Calculations on tetragonal SrLaYAg [P4mm] with optPBE-vdW (remark: without LO-TO splitting) yield a highest Γ-point phonon frequency of 124 1/cm. Calculations on MgPb2Sn2Te5 [Imm2] with hybrid DFT (HSE06) yield a calculated electronic band gap of 0.6 eV. With hybrid DFT (HSE06), we obtain for tetragonal NbRhPtAg [I$\bar{4}$m2] a mean atomic volume of 15 Å^3/atom. With PET-MAD-S 1.6 (machine-learned potential), we obtain for Al4NPAs2 [P-42m] a formation enthalpy of -0.7 eV per atom. With PET-MAD-S 1.6+D3(BJ) (machine-learned potential), we obtain for tetragonal CsRbCd$_{2}$P$_{2}$ [P4mm] a compression modulus of 28 GPa. With DFT (LDA), we obtain for SrPb2O2F2 [C2/m] (remark: doubtful: it includes the strain energy of another functional's geometry) a formation enthalpy of -2.4 eV per atom. With DFT-PBEsol, we obtain for trigonal Cd$_{2}$Zn$_{2}$SSe$_{3}$ [P3m1] a compression modulus of 59 GPa. With hybrid DFT (HSE06), we obtain for cubic AuCu$_{4}$Sn [F$\bar{4}$3m] a softest optical mode frequency at q = 0 (negative if unstable) of 51.06 1/cm. Calculations on MgTlF$_{3}$ fluoroperovskite with HSE06+BSE yield an index of refraction at 589 nm (excitons included) of 1.975. Calculations on trigonal K$_{3}$H$_{2}$Cl [P$\bar{3}$m1] with DFT (r2SCAN) yield a total (electronic + ionic) dielectric constant of 6. Calculations on orthorhombic Sn$_{3}$HgSeTe$_{3}$ [Amm2] with DFT (LDA) (remark: doubtful: it relaxed to a cell whose proportions differ from the given one's by over 8%) yield a mean atomic volume of 29 Å^3/atom. Calculations on cubic NiRhAl$_{2}$ [Fm$\bar{3}$m] with DFT-PBEsol yield a formation enthalpy of -0.8 eV per atom. Calculations on tetragonal PdPt$_{5}$Fe$_{2}$ [I4/mmm] with DFT-PBEsol (remark: not the ground state) yield an elastic stiffness c13 of 199.3 GPa, an elastic stiffness c33 of 324.9 GPa, an elastic stiffness c44 of 112.0 GPa, a largest local magnetic moment (spin contribution) of 3.264 Bohr magnetons, a Poisson's ratio (Voigt–Reuss–Hill average) of 0.336 and a polycrystalline longitudinal elastic wave velocity v$_{l}$ of 4.600 km/s. With PET-OMAD-S+D3(BJ) (machine-learned potential), we obtain for monoclinic Ag$_{2}$InGaSe$_{2}$Te$_{2}$ [C2] (+3% equibiaxial strain in (001)) a softest optical mode frequency at q = 0 (negative if unstable) of 21.13 1/cm. Calculations on cubic Sc$_{6}$In$_{2}$CN [Fm$\bar{3}$m] with PET-OMAD-S (machine-learned potential) yield a compression modulus of 103 GPa. With DFT (r2SCAN), we obtain for Ni2B [P-62m] a unit cell dimension a of 5.391 Å, a lattice parameter c of 3.112 Å, a crystallographic density D$_{x}$ of 8.154 g/cm³ and an average nearest-neighbour interatomic distance of 2.082 Å. In experiments on Ni2B (I4/mcm), the density is 8.03 g/cm³ (X-ray). With DFT-PBEsol, we obtain for K4Pd2TeSe3 [Cm] (remark: doubtful) a m$_{h}$* (harmonic average over directions) of 1.822 mₑ. With EAM (force field), we obtain for rhombohedral Zr$_{2}$PdAl$_{3}$ [R$\bar{3}$m] (uniaxially strained by +3% along [1$\bar{1}$00]) (remark: doubtful: it relaxed to a cell whose proportions differ from the given one's by over 8%) a softest optical mode frequency at q = 0 (negative if unstable) of 76.61 1/cm. With DFT (r2SCAN), we obtain for tetragonal ordered AlP$_{0.8}$Sb$_{0.2}$ [I$\bar{4}$] (-4.5% equibiaxial strain in (001)) (remark: without LO-TO splitting) a highest Γ-point phonon frequency of 460 1/cm. With DFT-PBEsol, we obtain for rhombohedral Sc$_{2}$In$_{2}$S [R$\bar{3}$m] (uniaxial ε_[11$\bar{2}$0] = -1.5%, ε$_{⊥}$ = 0) an electronic density of states near the Fermi level (within about 0.2 eV) of 0.635 states/eV per atom, an E$_{strain}$ of 1.685 meV per atom and a uniaxial stress (+ tensile, − compressive) of -1.643 GPa. With PET-OMat-S+D3(BJ) (machine-learned potential), we obtain for trigonal BiSeCl (bismuth selenochloride) [P3m1] a softest optical mode frequency at q = 0 (negative if unstable) of 101.6 1/cm. With BEEF-vdW, we obtain for monoclinic Cu$_{2}$In$_{2}$TeS$_{3}$ [C2] a formation enthalpy of -0.4 eV per atom. With DFT-PBEsol, we obtain for hexagonal BaAuAs [P6$_{3}$/mmc] a formation enthalpy of -0.9 eV per atom. With DFT (r2SCAN), we obtain for rhombohedral CsBrF$_{2}$ [R$\bar{3}$m] (-0.75% equibiaxial strain in (0001)) (remark: without LO-TO splitting) a highest Γ-point phonon frequency of 448 1/cm. Calculations on rhombohedral AlCl3 [R-3c, #167] with PET-OMat-S (machine-learned potential) yield a mean atomic volume of 21 Å^3/atom. When AlCl3 (C2/m) is measured, the volume is 22.09 Å³/atom (diffraction). With DFT (r2SCAN), we obtain for tetragonal PdAuAgGa [I$\bar{4}$m2] an electronic density of states near the Fermi level (within about 0.2 eV) of 0.388 states/eV per atom and a mean Fermi speed of 8.321 10⁵ m/s. Calculations on orthorhombic Ti$_{3}$GaC [Cmcm] with DFT-PBEsol yield a mean atomic volume of 14 Å^3/atom. Calculations on tetragonal ZrAu [P4/nmm] with MS2 yield an electronic density of states near the Fermi level (within about 0.2 eV) of 0.529 states/eV per atom and a mean Fermi speed of 4.977 10⁵ m/s. With BEEF-vdW, we obtain for SrMn2Cl6 [P-31m] a mean atomic volume of 27 Å^3/atom. With DFT (LDA), we obtain for cubic Al$_{3}$BN$_{4}$ [P$\bar{4}$3m] (at 6 GPa) a softest optical mode frequency at q = 0 (negative if unstable) of 338.5 1/cm, a one-third of the trace of the high-frequency dielectric tensor of 4.749, a direction-averaged n(0) of 2.179 and a birefringence Δn (n$_{e}$ − n$_{o}$) of 0.000. With DFT (r2SCAN), we obtain for monoclinic Lu$_{2}$Hf$_{2}$O$_{7}$ (lutetium hafnate) [C2/m] an electron effective mass m* of 0.46 mₑ. Calculations on hexagonal SrCuSi [P6$_{3}$/mmc] with PET-OMat-S (machine-learned potential) yield a mean atomic volume of 23 Å^3/atom.